Computed values

We ran RPBE on the (100) surface of CoCu2 (C2/m) (6.1 Å film) and found that its calculated electronic band gap is 0.00 eV.

When CdZnSSe (Pmc21) is calculated with HSE06@PBE, the calculated electronic band gap is 1.93 eV. In the lab, Cd0.5Zn0.5S0.5Se0.5 (wurtzite, P63mc) shows a band gap of 2.43 eV (film, 300 K, optical transmission).

When a (100) thin film of TaTiSi2 (~10 Å thick, indexed on the ordered crystal's axes, outermost Ti replaced by W) is calculated with DFT (r2SCAN), the calculated electronic band gap is 0.00 eV.

We ran DFT (PBE) on MgZnSnGeO6 (R3) and found that its calculated electronic band gap is 2.18 eV.